Simulation summary

MgRh₂Cd [Fm3̄m] | PBEsol | formation energy from the elements: -0.22 eV/atom
AgMgInI6 [R3] | optB86b-vdW | computed band gap: 1.30 eV
Pd2OBr2 [I41/amd] | HSE06+D3 | mean atomic volume: 20.1 Å^3/atom
LaRhSeO6 [P312], temperature: 300 | PET-OMat, anharmonic (SCPH), on a structure that the potential relaxed and DFT didn't | static frequency of the softest supercell mode at 300 K from SCPH with an MLIP: 45 cm^-1 | SCPH static frequency of the lowest cell-doubling phonon at 300 K with an MLIP: 45 cm^-1 | static ω(Γ) of the lowest optical mode, if IR-active, at T = 300 K (SCPH, MLIP): 111 cm^-1 | lattice anharmonicity σ from SCPH calculations at 300 K with a machine-learned force field: 0.22 | vibrational free energy F_vib at T = 300 K (SCPH, ML potential): 36.3 meV/atom | minimum T with no imaginary phonon modes (SCPH + MLIP): 0.0 K
RhAsS [P213], temperature: 300 | Boltzmann equation in PET-MAD, on a structure that the potential relaxed and DFT didn't | mean phonon thermal conductivity κph at 300 K from the Peierls-Boltzmann equation with a learned interatomic potential: 31.48 W/m-K | phonon thermal conductivity in the direction of highest conductivity at 300 K from Boltzmann transport calculations with an ML potential: 31.48 W/m-K | LTC in the most thermally resistive direction at 300 K from the phonon Boltzmann equation with MLIP force constants: 31.48 W/m-K | ratio of largest to smallest principal lattice thermal conductivity at 300 K from the phonon Boltzmann equation with a machine-learnt potential: 1.00 | Tr(κL)/3 of the isotope-pure crystal at 300 K from the phonon Boltzmann equation with an ML interatomic potential: 31.57 W/m-K | mean ratio of phonon linewidth to phonon frequency at 300 K from the Boltzmann equation with MLIP force constants: 0.3 %
KBr₂F [Pmc2₁] | r2SCAN | net magnetic moment μ: 0.00 μ_B/atom
AlAsO₄ [I4̄] | r2SCAN | mean atomic volume: 16.3 Å^3/atom; vs expt.: AlAsO4 (P3121): volume 13.68 Å³/atom (diffraction)
Na₂Pt₂B [P4/mbm] | r2SCAN | Ep,mid/Ep,max of the three principal plasma energies: 1
ZrGe [Fm3̄m] | PBEsol | formation energy from the elements: -0.81 eV/atom
Lu₂Ni₂Pb [I4₁/amd] | r²SCAN+rVV10 | ħω_p (largest principal component): 5.48 eV | plasma frequency spread Δωp (max − min): 3.39 eV
LuNbFeRu [F-43m] | r2SCAN | crystallographic density Dx: 10.78 g/cm^3 | E_coh: 5.56 eV/atom | DOS at the Fermi level: 0.533 per eV per atom
WO3 [P4/nmm] | HSE06 | computed band gap: 1.76 eV; vs expt.: WO3 (P21/c): band gap 2.76 eV